Calculated properties

Formula; Space group; experimental value; Theory; Average volume per atom [Å3/atom]
TiSSe; P3m1, No. 156; -; PBE+D3(BJ); 19.4
ThO2; Pnma, No. 62; ThO2 (Fm-3m): volume = 14.57 Å³/atom (diffraction); r²SCAN; 13.7